{"compound": "CsCuZnTe₂", "space_group": "I4̄m2", "method": "HSE06", "V/N [Å^3/atom]": 31}
{"compound": "ZrMoGe", "space_group": "Cmce", "method": "r2SCAN", "V/N [Å^3/atom]": 18}
{"compound": "Au₂Zn₃", "space_group": "I4/mmm", "method": "r2SCAN", "V/N [Å^3/atom]": 15}
{"compound": "ordered GaSiAsTe₀.₅Se₀.₅", "space_group": "P3m1", "method": "vdW-DF3-opt2", "V/N [Å^3/atom]": 25}
{"compound": "Sr₅Ca₄MgTe₁₀", "space_group": "R3m", "method": "r2SCAN", "V/N [Å^3/atom]": 35}
{"compound": "TaSbO₅", "space_group": "Cc", "method": "r2SCAN", "V/N [Å^3/atom]": 12}
{"compound": "K₃Ba₄Mn₁₂Ga₄As₁₆", "space_group": "P3̄m1", "method": "r2SCAN", "V/N [Å^3/atom]": 25}
{"compound": "ordered Rb₀.₇₅Li₀.₂₅Br", "space_group": "Pmmn", "method": "r2SCAN+rVV10", "V/N [Å^3/atom]": 35}
{"compound": "YThB₅", "space_group": "P1̄", "system": "spin-unpolarized", "method": "r2SCAN", "V/N [Å^3/atom]": 13}
{"compound": "RuSbAs", "space_group": "P2₁/c", "method": "r2SCAN+rVV10", "V/N [Å^3/atom]": 19}
{"compound": "Sc₂SCl₂", "space_group": "P3̄1m", "method": "r2SCAN", "V/N [Å^3/atom]": 21}
{"compound": "Sc₃TiRu₄", "space_group": "Im3̄m", "method": "r2SCAN", "V/N [Å^3/atom]": 16}
{"compound": "Sc₃CoGa₂Al₉", "space_group": "P4/mmm", "method": "r2SCAN", "V/N [Å^3/atom]": 16}
{"compound": "cristobalite-type BAsO₄", "space_group": "I4̄", "method": "r2SCAN", "V/N [Å^3/atom]": 11, "lab value": "volume = 11.26 Å³/atom (diffraction)"}
{"compound": "LiMg₂Ga", "space_group": "Fm3̄m", "method": "r2SCAN", "V/N [Å^3/atom]": 18, "lab value": "volume = 17.72 Å³/atom (diffraction)"}
{"compound": "Cu₄ZnTa₂SbO₁₂", "space_group": "P1", "method": "r2SCAN+U", "V/N [Å^3/atom]": 11}
{"compound": "CrSiP2ON5", "space_group": "Cm", "method": "r2SCAN", "V/N [Å^3/atom]": 9}
{"compound": "NdCuO₃", "space_group": "Pnma", "method": "r2SCAN+U", "V/N [Å^3/atom]": 12}
{"compound": "La₇Pt₃", "space_group": "P6₃mc", "method": "r2SCAN", "V/N [Å^3/atom]": 31}
{"compound": "ordered SbAsTe₂.₅S₀.₅", "space_group": "R3m", "method": "rev-vdW-DF2", "V/N [Å^3/atom]": 29}
{"compound": "CuMg₁₄AlO₁₆", "space_group": "Pmmm", "method": "HSE06", "V/N [Å^3/atom]": 9}
{"compound": "Sr₆Mn₅O₁₆", "space_group": "Cmce", "method": "r2SCAN+U", "V/N [Å^3/atom]": 13}
{"compound": "Ni₃Be₄Si₂", "space_group": "R3m", "method": "PBEsol", "V/N [Å^3/atom]": 10}
{"compound": "Ni₃Te₄", "space_group": "R3̄m", "method": "r2SCAN+rVV10", "V/N [Å^3/atom]": 21}
{"compound": "CuGaSeS", "space_group": "I2₁2₁2₁", "method": "r2SCAN", "V/N [Å^3/atom]": 20}
{"compound": "KBa₂PbTi₂Nb₂O₁₂", "space_group": "P4̄m2", "method": "r2SCAN", "V/N [Å^3/atom]": 13}
{"compound": "Mo₂O₆·H₂O", "space_group": "Cm", "method": "r2SCAN", "V/N [Å^3/atom]": 13}
{"compound": "AgSbTe₃", "space_group": "R3̄m", "method": "r2SCAN+D4", "V/N [Å^3/atom]": 28}
{"compound": "MnCr2O4", "space_group": "Fd-3m", "method": "r2SCAN+U", "V/N [Å^3/atom]": 11, "lab value": "volume = 10.72 Å³/atom (diffraction)"}
{"compound": "Cu₂SCl", "space_group": "Pmn2₁", "method": "r2SCAN", "V/N [Å^3/atom]": 19}
{"compound": "K₂CdSnTeSeS₂", "space_group": "P1", "method": "r2SCANh", "V/N [Å^3/atom]": 29}
{"compound": "Ti₃Ni₁₁H₂", "space_group": "Cmmm", "method": "r2SCAN", "V/N [Å^3/atom]": 10}